{"compound": "ordered Cs0.5Rb0.5LaO2", "space_group": "No. 187", "system": "(0001) in-plane biaxial strain of -1.5%", "method": "TM", "cell volume per atom [Å3/atom]": 19.8}
{"compound": "InCu2PSe4", "space_group": "I-42m", "method": "WC", "remark": "doubtful: the gap is so narrow that the bands may be crossed or inverted", "computed energy gap [eV]": 0.06}
{"compound": "AlHgSbTe", "space_group": "No. 160", "method": "DFT (r2SCAN)", "computed energy gap [eV]": 0.54}
{"compound": "ordered Zr0.5Ti0.5PtSi", "space_group": "No. 115", "method": "DFT (r2SCAN)", "computed Eg (direct) [eV]": 1.359}
{"compound": "ordered Ba0.5Sr0.5CO3", "space_group": "No. 6", "method": "DFT (r2SCAN)", "cell volume per atom [Å3/atom]": 14.5}
{"compound": "PtSrSi2", "space_group": "No. 166", "method": "PET-OMat-S (machine-learned potential)", "K0 [GPa]": 78}
{"compound": "Ti3Zr3Si2P", "space_group": "No. 189", "method": "PET-OMat-S (machine-learned potential)", "Voigt–Reuss–Hill shear modulus [GPa]": 82.77, "aggregate Young's modulus Y (VRH) [GPa]": 207.0, "C11 [GPa]": 243.0, "C12 [GPa]": 78.06, "C13 [GPa]": 99.56, "C33 [GPa]": 203.6}
{"compound": "Al3Tl2P3S3", "space_group": "Pm", "method": "DFT-PBEsol", "formation energy [eV/atom]": -0.42}
{"compound": "Cu2MgSiSeTe3", "space_group": "No. 8", "system": "at the lattice parameters of MgCu2SiSTe3", "method": "hybrid DFT (HSE06)", "computed energy gap [eV]": 1.72}
{"compound": "Ni4Cr", "space_group": "No. 87", "method": "hybrid DFT (HSE06)", "cell volume per atom [Å3/atom]": 10.4}
{"compound": "ordered Zn0.5Hg0.5Se0.25S0.75", "space_group": "No. 1", "method": "hybrid DFT (HSE06)", "computed Eg (direct) [eV]": 1.578}
{"compound": "SrF2 (strontium fluoride)", "space_group": "No. 189", "measured": "SrF2 (Fm-3m): volume = 16.26 Å³/atom (diffraction)", "method": "DFT-PBEsol", "cell volume per atom [Å3/atom]": 14.3}
{"compound": "In4BiCu", "space_group": "No. 123", "method": "DFT (r2SCAN)", "lattice parameter along the a axis [angstrom]": 4.498, "c [angstrom]": 7.812, "ρ [g cm⁻³]": 7.689, "mean nearest-neighbour (NN) spacing [angstrom]": 2.831, "avg. distance from Cu to its 8 NNs [angstrom]": 2.751}
{"compound": "LuSc2LaO6", "space_group": "No. 156", "method": "DD-r2SCANH", "computed Eg (direct) [eV]": 6.080}
{"compound": "Ni2ScSi2", "space_group": "No. 139", "method": "PBEsol+DMFT", "maximum long-time d-shell magnetic moment in the paramagnetic phase [μB]": 0.075, "maximum equal-time d-shell moment [μB]": 0.970, "QP mass enhancement": 1.146}
{"compound": "NbCu2Zn3", "space_group": "P4/mmm", "method": "DFT (r2SCAN)", "phonon resistivity ρph perpendicular to c at T = 300 K [micro-ohm cm]": 9.544, "ρc (phonon-limited, 300 K) [micro-ohm cm]": 15.67, "electron-phonon coupling strength λ": 0.397, "average distance an electron travels between collisions at 300 K [nm]": 9.612}
{"compound": "KAuF4", "space_group": "I4/mcm", "method": "SevenNet-l3i5 (machine-learned potential)", "remark": "without LO-TO splitting", "highest Γ-point phonon frequency [cm-1]": 541}
{"compound": "BiScO4", "space_group": "No. 65", "method": "hybrid DFT (HSE06)", "computed energy gap [eV]": 1.75}
{"compound": "AgCoSc2", "space_group": "No. 123", "method": "MS-PBEl", "remark": "doubtful", "net spin moment [μB/atom]": 0.19}
{"compound": "AgBa2N", "space_group": "No. 160", "method": "DFT-PBEsol", "remark": "doubtful", "average electronic part of the relative permittivity": 15.06, "static refractive index n(0) averaged over directions": 3.880}
{"compound": "GaAl2PBi2", "space_group": "No. 156", "method": "PET-OMAD-S (machine-learned potential)", "formation energy [eV/atom]": 0.03}
{"compound": "ordered SrPb2Sb1.5As0.5", "space_group": "No. 8", "method": "DFT-PBEsol", "formation energy [eV/atom]": -0.44}
{"compound": "Ge3P4", "space_group": "No. 215", "method": "DFT (r2SCAN)", "lowest zone-center optical phonon frequency (negative if imaginary) [cm-1]": 106.8, "isotropic average of the lattice thermal conductivity tensor at 300 K [W m⁻¹ K⁻¹]": 24.19, "average κL at 300 K (isotopically pure) [W m⁻¹ K⁻¹]": 29.57}
{"compound": "AuNiMoTi", "space_group": "No. 99", "method": "optB88-vdW", "density of states within about 0.2 eV of the Fermi energy [states/eV per atom]": 1.292, "Fermi-surface average of vF [10⁵ m/s]": 1.782}
{"compound": "CrNb6", "space_group": "No. 12", "system": "-0.5% axial strain in the [100] direction", "method": "DFT-PBEsol", "remark": "without LO-TO splitting", "highest Γ-point phonon frequency [cm-1]": 236}
{"compound": "In5Au", "space_group": "No. 123", "method": "PET-OMAD-S (machine-learned potential)", "formation energy [eV/atom]": -0.04}
{"compound": "B3N2P", "space_group": "C222", "method": "GFN1-xTB (tight binding)", "lowest zone-center optical phonon frequency (negative if imaginary) [cm-1]": 353.5}
{"compound": "Si3GeSn2", "space_group": "No. 156", "system": "(0001) in-plane biaxial strain of -1.5%", "method": "MACE-MPA-0 (machine-learned potential)", "cell volume per atom [Å3/atom]": 25.1}
{"compound": "Pb2Fe", "space_group": "No. 69", "method": "HISS", "computed energy gap [eV]": 0.00}
{"compound": "In3Al2P4Sb", "space_group": "R3m", "method": "DFT (r2SCAN)", "cell volume per atom [Å3/atom]": 25.4}
{"compound": "MoTiSiGe3", "space_group": "C2", "method": "hybrid DFT (HSE06)", "density of states within about 0.4 eV of the Fermi energy [states/eV per atom]": 0.286}
{"compound": "In2Ga2AsSbP2", "space_group": "Pm", "method": "HISS", "CBM effective mass [mₑ]": 0.11}